First-principles data

Q: What does r2SCAN give for orthorhombic B4 Fe1 U1 in Pbam?
A: The formation energy is -0.50 eV/atom.

Task: estimate the r2SCAN result for orthorhombic Mn1 Na2 O2 in Immm.
Answer: formation energy -1.70 eV/atom

Q: What does r2SCAN give for Ni2PtZnAl2 in P-3m1 (no spin)?
A: The volume is 12.6 Å³/atom.

Task: estimate the r2SCAN+rVV10 result for orthorhombic Al1 Cs1 O4 Pt1 in Pmmn.
Answer: bulk modulus 89 GPa

When Cu1 O4 Se1 (phase not stated) is measured, the formation enthalpy is -114.36 kcal/mol, or -0.82652 eV/atom (298 K).
Q: What does r2SCAN give for tetragonal Cu1 O4 Se1 in P4/n?
A: The formation energy is -0.65 eV/atom.

Experimentally, CaCl2 (C35, Pnnm) has a density of 2.152 g/cm³. Experimentally, CaCl2 (Pnnm) has a cohesive energy of 4.17 eV per atom (heats of formation).
Task: estimate the r2SCAN+rVV10 result for cotunnite-type CaCl2.
Answer: density 2.72 g/cm³, energy above competing phases 33 meV/atom and cohesive energy 4.39 eV/atom

Task: estimate the r2SCAN result for tetragonal Rb2 S4 Sr1 in I-42d.
Answer: magnetic moment 0.00 μB/atom

Task: estimate the r2SCAN result for wolframite-type ScNbO4 in P2/c.
Answer: energy given off on taking up solid Si 1.46 eV per Si atom and mass that the first step takes up as Si 7.0 %

Q: What does r2SCAN+U fit to orders give for KMn2CrO6 in Cmcm (transition: Curie)?
A: The Curie-Weiss temperature by the fit to orders is 92 K and the magnon bandwidth by the fit to orders is 33 meV.

Q: What does r2SCAN give for hexagonal Li1 Na5 in P-62m?
A: The magnetic moment is 0.00 μB/atom.

Q: What does PBE give for LaCu3Mn4O12 in Im-3?
A: The volume is 9.9 Å³/atom.

Q: What does PBE give for orthorhombic Br9 Cs5 Nb2 S4 in Immm?
A: The magnetic moment is 0.00 μB/atom.

Q: What does r2SCAN+D4 give for Ag5BiSe4 in Cmc21?
A: The density is 7.63 g/cm³ and the energy above competing phases is 32 meV/atom.

Task: estimate the r2SCAN result for orthorhombic B2 Ti1 V2 in Cmmm.
Answer: bulk modulus 239 GPa

Q: What does HSE06 give for ErCu2ScTe4 in P2/m (remark: 4f levels left out)?
A: The theoretical band gap is 0.69 eV.

As measured, Al2 O4 Sr1 (P21) has a band gap of 6.5 eV.
Task: estimate the r2SCAN result for tetragonal Al2 O4 Sr1 in I-4.
Answer: theoretical least direct gap 5.07 eV

As measured, Cr1 Mn1 O4 (Cmcm) has a volume of 12.84 Å³/atom (298 K, diffraction).
Q: What does PBE+U give for orthorhombic Cr1 Mn1 O4 in Cmcm?
A: The volume is 13.6 Å³/atom.

Q: What does r2SCAN+rVV10 give for tetragonal Al1 Li1 Mn2 Te4 in I-42m?
A: The largest atomic moment is 4.17 μB, the magnetisation is 0.00 T and the lead of parallel spins over the best other order is -376 meV per magnetic atom.

Q: What does r2SCAN+rVV10 give for monoclinic Bi2 Ga1 In1 O6 in Pm?
A: The volume is 14.2 Å³/atom.

Q: What does r2SCAN give for monoclinic F7 Gd1 Hf1 in P21?
A: The bulk modulus is 53 GPa.

Q: What does r2SCAN give for YRu2 in Fd-3m?
A: The formation energy is -0.29 eV/atom.

Task: estimate the r2SCAN+rVV10 result for LiAuI2 in P3221.
Answer: magnetic moment 0.00 μB/atom

Task: estimate the r2SCAN result for cubic F6 P1 Rb1 in Pa-3.
Answer: density 3.26 g/cm³, energy above competing phases -213 meV/atom and cohesive energy 4.20 eV/atom

Task: estimate the HSE06 result for monoclinic Cr1 I6 V2 in C2/m.
Answer: theoretical least direct gap 2.06 eV

Q: What does r2SCAN give for trigonal Li2 N2 Ta1 in P-3m1?
A: The shear modulus is 131 GPa and the Young's modulus is 305 GPa.

Q: What does RPBE against the same mixture give for monoclinic Li1 N6 Na2 O2 Sc1 in C2/m (compare: mixture)?
A: The energy in RPBE above the mixture of its competing phases is 109 meV per atom.

Task: estimate the r2SCAN result for KCr3O8 in C2/m.
Answer: density 3.03 g/cm³, energy above competing phases -24 meV/atom and cohesive energy 4.90 eV/atom

Task: estimate the r2SCAN result for cubic Fe2 Na1 O6 Sr1 in Fm-3m.
Answer: volume 10.6 Å³/atom

Task: estimate the r2SCAN+U result for monoclinic Co1 F6 Mg1 Mn1 in C2/m.
Answer: formation energy -3.05 eV/atom

Experimentally, RbVI3 (P63/mmc) has an ordered moment of 1.4 μB (for V, extrapolated to 0 K).
Task: estimate the r2SCAN+rVV10 result for RbVI3 in P63/mmc.
Answer: largest atomic moment 2.60 μB, magnetisation 0.00 T and lead of parallel spins over the best other order -88 meV per magnetic atom

Q: What does r2SCAN give for monoclinic Cs2 N2 S1 Zn3 in P21/m?
A: The theoretical least direct gap is 1.85 eV.

Task: estimate the PBE result for monoclinic B6 Mo1 V2 in C2/m.
Answer: formation energy -0.59 eV/atom